Simulation summary

Within DFT (LDA), niccolite (nickel arsenide) is found to have a DOS within ~0.2 eV of EF of 0.567 states/eV per atom. GaB3N2As2 (No. 8) was studied in r²SCAN+D3(BJ), where its DOS within ~0.2 eV of EF equals 0.129 states/eV per atom. Within DFT-PBEsol, LaNi2BiSi (No. 107) (using the LaNi2SnSi cell parameters) is found to have a DOS within ~0.2 eV of EF of 0.521 states/eV per atom. CoNi (No. 221) was studied in DFT-PBEsol, where its DOS within ~0.2 eV of EF equals 1.786 states/eV per atom, its mean Fermi velocity ⟨vF⟩ equals 2.193 10⁵ m/s, its spin polarization near the Fermi level equals -79.67 %, its maximum local spin moment equals 1.656 μB and its energy per atom referenced to the P2/m structure equals 168.7 meV per atom. Experimentally, CoNi (Fm-3m) has an ordered moment of 1.8 μB (for Co, neutron diffraction). Within BLYP, manganese sulfide (No. 225) (remark: not the ground state) is found to have a DOS within ~0.2 eV of EF of 0.444 states/eV per atom, a mean Fermi velocity ⟨vF⟩ of 4.018 10⁵ m/s, a spin polarization near the Fermi level of 14.94 % and a maximum local spin moment of 4.504 μB. In experiments on it, the ordered moment is 4.54 μB (for Mn, at 4.2 K, by neutron diffraction). Within LDA (VWN), LaIrGe3 (No. 107) (at 2 GPa) is found to have a DOS within ~0.2 eV of EF of 0.316 states/eV per atom. HfSeTe (No. 187) was studied in rev-vdW-DF2, where its DOS within ~0.2 eV of EF equals 0.348 states/eV per atom. Within DFT (LDA), Heusler LiAg2In is found to have a DOS within ~0.2 eV of EF of 0.274 states/eV per atom and a mean Fermi velocity ⟨vF⟩ of 12.54 10⁵ m/s. CdZn2OTe2 (Cm) was studied in DFT-PBEsol, where its DOS within ~0.2 eV of EF equals 0.057 states/eV per atom. Within DFT-PBEsol, Th3B2C3 (No. 10) is found to have a DOS within ~0.2 eV of EF of 0.373 states/eV per atom. TiNb4C2N3 (R-3m) (at 2.5 GPa) was studied in PW91 (remark: doubtful), where its DOS within ~0.2 eV of EF equals 0.397 states/eV per atom. orthorhombic platinum monogermanide (under biaxial strain of -0.5% in the (001) plane) was studied in DFT-PBEsol, where its DOS within ~0.2 eV of EF equals 0.250 states/eV per atom, its E_strained − E_unstrained equals 0.607 meV per atom and its average in-plane stress (tensile positive) equals -1.177 GPa. GdPtHgCd (No. 216) (ε_[111] = +0.8%, uniaxial) was studied in DFT-PBE, where its DOS within ~0.2 eV of EF equals 0.606 states/eV per atom, its mean Fermi velocity ⟨vF⟩ equals 6.499 10⁵ m/s, its spin polarization near the Fermi level equals -2.07 %, its maximum local spin moment equals 6.969 μB, its E_strained − E_unstrained equals 0.185 meV per atom and its uniaxial normal stress (compression negative) equals 0.379 GPa. B2 CoFe was studied in DFT (LDA), where its DOS within ~0.2 eV of EF equals 0.646 states/eV per atom, its mean Fermi velocity ⟨vF⟩ equals 3.700 10⁵ m/s, its spin polarization near the Fermi level equals -53.14 % and its maximum local spin moment equals 2.875 μB. As measured, CoFe (Pm-3m) has an ordered moment of 2.9 μB (for Fe). Within DFT-PBE, ReFe2Si (No. 225) is found to have a DOS within ~0.2 eV of EF of 0.697 states/eV per atom, a mean Fermi velocity ⟨vF⟩ of 3.008 10⁵ m/s, a spin polarization near the Fermi level of 66.36 % and a maximum local spin moment of 1.250 μB. Within DFT-r2SCAN, TaSi3C4 (No. 156) (ε_[0001] = +0.8%, uniaxial) is found to have a DOS within ~0.2 eV of EF of 0.301 states/eV per atom. Ni3Fe (No. 166) was studied in revTPSS, where its DOS within ~0.2 eV of EF equals 1.078 states/eV per atom, its mean Fermi velocity ⟨vF⟩ equals 2.962 10⁵ m/s, its spin polarization near the Fermi level equals -69.33 % and its maximum local spin moment equals 2.524 μB. As measured, Ni3Fe (Pm-3m) has an ordered moment of 2.97 μB (for Fe, neutron diffraction). Within DFT-r2SCAN, Cd3BN3 (No. 123) (ε_[100] = +2%, uniaxial) is found to have a DOS within ~0.2 eV of EF of 0.079 states/eV per atom, an E_strained − E_unstrained of 2.605 meV per atom and a uniaxial normal stress (compression negative) of 3.087 GPa. Within revPBE, a free-standing 2D crystal of SnSSe (using the WSSe cell parameters) is found to have a DOS within ~0.2 eV of EF of 0.634 states/eV per atom. Within DFT (LDA), GaAlNSb (P3m1) is found to have a DOS within ~0.2 eV of EF of 0.349 states/eV per atom. MnCoPd3Ni3 (No. 99) was studied in DFT-PBE, where its DOS within ~0.2 eV of EF equals 1.095 states/eV per atom, its spin polarization near the Fermi level equals -64.79 % and its maximum local spin moment equals 3.585 μB. CsCl-type LaZn was studied in PBEsol+D3(BJ), where its DOS within ~0.2 eV of EF equals 0.958 states/eV per atom and its mean Fermi velocity ⟨vF⟩ equals 4.618 10⁵ m/s. Within DFT-PBEsol, SnV4Ge5 (Imm2) is found to have a DOS within ~0.2 eV of EF of 0.765 states/eV per atom. Within PBE+D3(BJ), niobium disulfide (No. 166) is found to have a DOS within ~0.2 eV of EF of 0.560 states/eV per atom and a mean Fermi velocity ⟨vF⟩ of 4.609 10⁵ m/s.